Calculated properties

We ran r2SCAN+rVV10 on Sc1 Se2 Tl1 (space group R-3m) and found that its calculated direct band gap is 1.35 eV.
When Cs3Ta6Sn2Sb8 (space group R-3m) is calculated with r2SCAN+rVV10, the ρ is 7.91 g/cm3, the energy above the convex hull of competing phases is -12 meV/atom, the cohesive energy E_c is 4.65 eV atom⁻¹ and the density of states at the Fermi level is 0.29 per eV per atom.
We ran r²SCAN on Ac2 Ge2 Pt1 Ru1 (space group Imm2) and found that its volume per atom is 24.4 Å3/atom.
When PbGeS2 (space group Pmc21) is calculated with rev-vdW-DF2, the magnetization M is 0.00 μB/atom.
When InP:C (N_C = 1×10¹⁵ cm⁻³, ε = +0.5%) is calculated with VASP (r2SCAN) (remark: the next with an even envelope), the ΔE to the next level is 23.2 meV.
When beryllium-doped GaAs with a dopant concentration of 10^19.5 cm⁻³, grown at 480 °C and anion share 0.8 is calculated with VASP (PBEsol), the log10 of the p-type carrier density in 1/cm³ is 19.50, the log10(compensating charge concentration [cm^-3]) is 12.98, the common logarithm of the solubility per cubic centimeter is 20.40 and the dopant supersaturation is -0.350 eV.
When B1 C1 Mo2 (space group Cmcm) is calculated with r²SCAN, the magnetization M is 0.00 μB/atom.
When defect chalcopyrite HgIn2Te4 is calculated with r2SCAN+rVV10, the formation energy from the elements is -0.38 eV atom⁻¹.
We ran PBE on the Tc1 Y2 (101) surface (space group I4/mcm) and found that its surface energy per unit area is 0.98 J/m2.
We ran r²SCAN on B20 PtAl (space group P213) and found that its formation energy from the elements is -1.11 eV atom⁻¹. As measured, it has a formation enthalpy of -199.9 kJ/mol (quoted from the de Boer and Pretorius compilations).
We ran r²SCAN on Al3 Rh1 (space group P6_3/mmc) and found that its magnetization M is 0.00 μB/atom.
When CdIn2S4 (space group I-4) is calculated with DD-RSH-CAM, the bandgap calculated with the DD-RSH-CAM functional is 3.11 eV. As measured, CdIn2S4 (Fd-3m) has a band gap of 2.35 eV (single crystal, room-temperature optical absorption).